First-principles data

| Compound | Symmetry | Case | Theory | Remark | Result | experimental value |
|---|---|---|---|---|---|---|
| NiAs-type TiSe | - | -2% biaxial strain in the (11-20) plane | DFT-HSE06 | - | volume 16.4 Å³/atom | unstrained TiSe (P63/mmc): volume 17.06 Å³/atom (diffraction) |
| InAl2B2N5 | Imm2 | +3% uniaxial strain along [001] | DFT-HSE06 | - | lattice constant a 2.882 Å; lattice constant b 14.25 Å; lattice constant c 4.497 Å; density 4.684 g/cm³; mean distance to the nearest neighbour 1.720 Å; shortest distance from N to its first shell of neighbours 1.565 Å | - |
| PbTe | #194 | +1.6% uniaxial strain along [11-20], other dimensions held | DFT-PBEsol | without LO-TO splitting | top optical phonon 105 cm-1 | unstrained PbTe (Fm-3m): highest zone-centre phonon 31.7 cm⁻¹ (a transverse optical mode, at 300 K) |
| wurtzite ZnSe | - | +5.4% shear strain between [11-20] and [1-100] | DFT-HSE06 | - | computed band gap 2.33 eV | unstrained ZnSe (wurtzite, P63mc): band gap 2.8 eV (0 K, direct) |
| RuIr2 | Cmcm | - | DFT-HSE06 | - | density of states within about 0.4 eV of the Fermi level 0.813 states/eV per atom | - |
| Al5P2As3 | #119 | - | PBEsol+D3(BJ) | doubtful: it includes the strain energy of another functional's geometry | energy of formation -0.41 eV/atom | - |
| CdHgS2 | #115 | 4 + 4 superlattice | PET-MAD-S 1.6 (machine-learned potential) | - | mean lattice thermal conductivity at 300 K 1.006 W/(m K); lattice thermal conductivity across the c axis at 300 K 1.163 W/(m K); lattice thermal conductivity along the c axis at 300 K 0.692 W/(m K); mean lattice thermal conductivity at 300 K with a single isotope of each element 1.019 W/(m K) | - |
| BaMgAg2Al2 | #164 | - | HISS+SOC | - | density of states within about 0.2 eV of the Fermi level 0.371 states/eV per atom | - |
| HfTaNbCu | F-43m | - | SevenNet-l3i5 (machine-learned potential) | - | volume 17.6 Å³/atom | - |
| Au2CdSnSe4 | #121 | - | DFT-r2SCAN | - | volume 27.6 Å³/atom | - |
| HfV2O4 | #141 | - | DFT-r2SCAN | - | energy of formation -2.86 eV/atom | - |
| Ba2Co3IrCu2 | #6 | - | DFT-r2SCAN | - | mean distance from Ir to its 6 nearest neighbours 2.464 Å; mean distance from Co to its 6 nearest neighbours 2.435 Å | - |
| SbSAt | #11 | - | DFT-r2SCAN | - | mean distance from the Sb site to its 3 nearest neighbours 2.643 Å | - |
| Y2Co2Cu | Immm | - | DFT-PBEsol | - | bulk modulus 106 GPa | - |
| InS | #166 | -2% biaxial strain in the (0001) plane | B1WC | - | computed smallest direct gap 1.994 eV | unstrained InS (Pnnm): smallest direct gap 2.44 eV (single crystal, 300 K, optical measurements) |
| Hf4Zr | #87 | - | BEEF-vdW | - | volume 22.7 Å³/atom | - |
| SrMgPd2Ga | #119 | - | vdW-DF3-opt2 | - | volume 20.7 Å³/atom | - |
| T′-La2CuO4 | I4/mmm | +3% biaxial strain in the (110) plane | DFT-r2SCAN | - | lowest optical phonon at the zone centre (negative if imaginary) 102.6 cm⁻¹ | - |
| GaAl3N4 | C2/m | -3% biaxial strain in the (001) plane | MS2 | - | energy relative to the unstrained cell 30.03 meV/atom; mean in-plane stress, positive in tension -19.34 GPa | - |
| BaMg2As2 | #70 | - | DFT-r2SCAN | - | elastic Debye temperature 258.6 K | - |
| TiNb3 | #71 | - | DFT-PBEsol | - | lowest optical phonon at the zone centre (negative if imaginary) 113.6 cm⁻¹ | - |
| LiGaSSe | #24 | - | HISS | - | computed band gap 4.27 eV | - |
| MgHg4Se2Te3 | #119 | - | PET-MAD-S 1.6 (machine-learned potential) | - | lowest optical phonon at the zone centre (negative if imaginary) 17.66 cm⁻¹ | - |
| CsCl-type TiCu | - | on the lattice of TiRu | DFT-r2SCAN | - | mean distance to the nearest neighbour 2.656 Å; mean distance from the Cu site to its 8 nearest neighbours 2.656 Å | - |
| LiIO3 | P63 | +1.6% biaxial strain in the (0001) plane | SCAN+rVV10 | doubtful: the cell isn't fully relaxed | volume 13.0 Å³/atom | unstrained LiIO3 (P63): volume 13.44 Å³/atom (diffraction) |
| Sr3CaS2O2 | #65 | - | DFT-HSE06 | - | hole mass (harmonic mean over directions) 0.818 m_e | - |
| Sr3YO | Pm-3m | - | TM | - | density of states within about 0.2 eV of the Fermi level 1.173 states/eV per atom | - |
| PtNi4Al5 | #123 | - | LDA (VWN) | - | density of states within about 0.2 eV of the Fermi level 0.401 states/eV per atom | - |
| Zn2AsBr | #122 | - | PET-MAD-S 1.6 (machine-learned potential) | - | lowest optical phonon at the zone centre (negative if imaginary) 35.37 cm⁻¹ | - |
| ZrTi2Se6 | #164 | -3.6% uniaxial strain along [1-100] | mBEEF | - | computed band gap 0.00 eV | - |
| Sr2Cu2Al | #71 | - | MACE-MPA-0 (machine-learned potential) | without LO-TO splitting | top optical phonon 281 cm-1 | - |
| TiNbMo4 | F-43m | - | DFT-PBEsol | - | Poisson's ratio (Hill average) 0.377; longitudinal speed of sound in a polycrystal 5.893 km/s; transverse speed of sound in a polycrystal 2.622 km/s; elastic Debye temperature 345.3 K | - |